We ran LAK on PdB [P-3m1] and found that its calculated E_gap is 0.00 eV.
When PtAg3 [Pm-3m] (pressure: 4 GPa) is calculated with r2SCAN, the lattice constant a is 4.015 Å, the density is 13.30 g/cm³, the nearest-neighbor distance averaged over all atoms is 2.839 Å, the shortest Pt–neighbor distance in the first coordination shell is 2.839 Å, the distance from Pt to its farthest first-shell neighbor is 2.839 Å and the ΔV/V_0 is -2.684 %.
We ran PBEsol on Li4HgP2 [R-3m] and found that its electron band mass is 0.45 m_0.
When HgSnAsSb [R3m] is calculated with r2SCAN, the electronic DOS in a window of about ±0.2 eV centered on the Fermi energy is 0.080 states/eV per atom.
When TaNbPt2S6Se2 [Cm] (-3% biaxial strain in the (001) plane) is calculated with GFN1-xTB (tight binding), the atomic volume is 16.3 Å³ per atom.
We ran MACE-MPA-0 (machine-learned potential) on NbMoN [P4/nmm] (+2% isotropic strain within the (001) plane) (remark: without LO-TO splitting) and found that its highest Γ-point phonon frequency is 471 1/cm.
We ran r2SCANh+SOC on K4Pb2S2TeSe [Pm] (remark: doubtful: it includes the strain energy of another functional's geometry) and found that its enthalpy of mixing ΔH_mix from the P21/m end members K2PbSSe and K2PbSTe is 2.199 meV atom⁻¹.
When La2OCl [R-3m] is calculated with HSE06, the atomic volume is 20.9 Å³ per atom.
We ran r2SCAN+SOC on Ge3Sn2SeTe4 [I4mm] (remark: doubtful: the gap is so narrow that the bands may be crossed or inverted) and found that its calculated smallest valence-to-conduction band gap at the same k-point is 0.123 eV.
When InGa5P6 [P31m] is calculated with GFN1-xTB (tight binding), the bulk modulus is 71 GPa.
We ran r2SCAN on InGa3N4 [R3m] (+1.5% shear strain between [1-100] and [11-20]) and found that its calculated smallest valence-to-conduction band gap at the same k-point is 0.898 eV. Measurements on InGa3N4 (alloy, P63mc) find a band gap of 2.55 eV (film, 105 nm, 295 K, optical transmission).
When Cd3Zn2SSe4 [R3m] is calculated with PBEsol (remark: doubtful), the mean electronic dielectric constant ε_∞ is 7.640 and the orientationally averaged refractive index in the long-wavelength limit is 2.764.
When Sr2Hf3O8 [C2/m] is calculated with SevenNet-l3i5 (machine-learned potential), the bulk modulus is 110 GPa.
When BaSrCdP2 [Cmc21] is calculated with r2SCAN (remark: doubtful), the electron band mass is 0.22 m_0.
When Nb2B [R-3m] is calculated with r2SCAN+rVV10+SOC, the electronic DOS in a window of about ±0.2 eV centered on the Fermi energy is 0.969 states/eV per atom.
We ran PBEsol on Cs2HfBr2I4 [C2/m] and found that its mean electronic dielectric constant ε_∞ is 4.096 and its orientationally averaged refractive index in the long-wavelength limit is 2.024.
We ran r2SCAN on Nb6C2O3N [Cm] and found that its electronic DOS in a window of about ±0.4 eV centered on the Fermi energy is 0.349 states/eV per atom, its highest Gamma-point phonon wavenumber of the calculated cell is 698.4 1/cm and its enthalpy of mixing ΔH_mix from the Amm2 end members Nb3CN2 and Nb3CO2 is -26.73 meV atom⁻¹.
When CdScAsS [R3m] is calculated with r2SCAN, the atomic volume is 26.9 Å³ per atom.
When K3Sr3P2Sb [P-62m] is calculated with mBEEF, the ΔH_f is -0.66 eV per atom.
When Au3Ga2 [P-3m1] is calculated with HSE06 (remark: without LO-TO splitting), the highest Γ-point phonon frequency is 170 1/cm.
We ran HSE06 on NaO [P63/mmc] and found that its calculated smallest valence-to-conduction band gap at the same k-point is 3.902 eV.
We ran r2SCAN on TiNi2Si2 [I4/mmm] (pressure: 10 GPa) and found that its lowest zone-centre optic mode frequency (negative when imaginary) is 182.8 1/cm.
We ran HSE06 on OsSb4 [C2221] and found that its calculated E_gap is 0.93 eV.
When NaCuS [P63/mmc] is calculated with r2SCANh, the calculated smallest valence-to-conduction band gap at the same k-point is 1.493 eV.